DFT results

- Ag3TiF7 (space group Cm), on the lattice of Ag3HfF7: LC-ωPBE calculated band gap 9.83 eV
- CuBOSe (space group Cc): HISS+SOC calculated band gap 2.79 eV
- Hf2B3C (space group Imm2, No. 44), with the lattice vectors of Y2B3C: HSE06 hybrid DFT calculated band gap 0.00 eV
- Sr3In2SnGe (space group Imm2, No. 44): HSE06 hybrid DFT calculated band gap 0.00 eV
- In3GaSeS3 (space group Pm, No. 6), -3% biaxial strain parallel to (001), zero out-of-plane strain: HISS+SOC calculated band gap 2.89 eV
- Li2MgZnAs2 (space group P-4m2, No. 115), superlattice with a 1 + 1 repeat: evGW@r²SCAN calculated band gap 1.91 eV
- tin dioxide (space group C2/m, No. 12): AM05 calculated band gap 1.17 eV; vs observed: SnO2 (rutile, P42/mnm): band gap 3.8 eV (powder, UV-vis-NIR diffuse reflectance)
- Cu2ZnIn2Se3S2 (space group Cm): DFT (PBEsol) (remark: doubtful: the gap is so narrow that the bands may be crossed or inverted) calculated band gap 0.05 eV
- HfSe (space group P-6m2, No. 187): vdW-DF calculated band gap 0.00 eV
- RuNi3Al4 (space group Im-3m, No. 229): PBEsol+DMFT calculated band gap 0.00 eV
- Ca5B3O9F (space group Cm), at 2 GPa: LAK calculated band gap 4.94 eV
- platinum monoboride (space group Cmcm, No. 63), with the lattice vectors of NiB: DFT-LDA calculated band gap 0.00 eV
- MgHf3C (space group Pm-3m, No. 221): HSE06 hybrid DFT calculated band gap 0.00 eV
- Sb2AsP9 (space group P1): DFT-LDA calculated band gap 0.00 eV
- SrGa2Se2Te2 (space group Cccm), on the lattice of BaGa2Se2Te2: PBE0 calculated band gap 2.65 eV
- CdZn5O6 (space group C222, No. 21): RS-DDH+SOC calculated band gap 2.31 eV
- silver thiophosphate (space group Pmn2_1, No. 31): DD-RSH-CAM calculated band gap 2.65 eV; vs observed: optical gap 2.43 eV (at room temperature, by diffuse reflectance)
- Mg2Cd3S4Se (space group Imm2, No. 44), with the lattice vectors of Mg2Zn3S4Se: DD-r²SCANH calculated band gap 3.83 eV
- MgAg2SnTe4 (space group I-42m, No. 121): HSE06 hybrid DFT calculated band gap 0.82 eV
- Be2CdSSe2 (space group Cmc2_1, No. 36): HSE06 hybrid DFT calculated band gap 3.60 eV
- half-Heusler ZrNiGe (space group F-43m), -1.5% biaxial strain in the (001) plane: HSE06 hybrid DFT calculated band gap 0.79 eV
- Zr2PtS4Se2 (space group P3m1, No. 156): DD-r²SCANH calculated band gap 1.00 eV
- BaCaMgTe3 (space group Cmcm), -3% biaxial strain in the (100) plane: HSE06 hybrid DFT calculated band gap 2.03 eV
- Ga2AlN3 (space group I-4m2, No. 119), at p = 2.5 GPa: HSE06 hybrid DFT calculated band gap 3.85 eV; vs observed: Ga2AlN3 (alloy, P63mc): band gap 4.09 eV (film, photoluminescence peak)
- BaEuRu2Ir2Ge4 (space group C222, No. 21): HISS calculated band gap 0.00 eV
- MoNi (space group Pmma, No. 51), with the lattice vectors of MoPt: v2-sregTM calculated band gap 0.00 eV
- titanium arsenide (space group P-6m2, No. 187), biaxially strained by -2% in the (0001) plane: HSE06 hybrid DFT calculated band gap 0.00 eV; vs observed: unstrained TiAs (P63/mmc): band gap 0 eV (metallic, no gap)
- lead metatantalate (space group P4/mmm, No. 123), +1.5% axial strain in the [001] direction: r2SCAN meta-GGA calculated band gap 2.47 eV
- SrCaSc4O8 (space group F-43m, No. 216): r²SCAN0 calculated band gap 6.56 eV
- Al3GaP2Sb2 (space group C2, No. 5): DD-RSH-CAM calculated band gap 1.82 eV
- 4H-zinc sulfide (space group P6_3mc, No. 186), -0.5% axial strain in the [0001] direction: DD-r²SCANH (remark: doubtful: the result may owe much to the strain of another method's geometry) calculated band gap 3.77 eV; vs observed: unstrained ZnS (4H, P63mc): band gap 3.85 eV
- RbPtO6Cl (space group P312, No. 149), -0.5% axial strain in the [0001] direction: HSE06 hybrid DFT calculated band gap 3.29 eV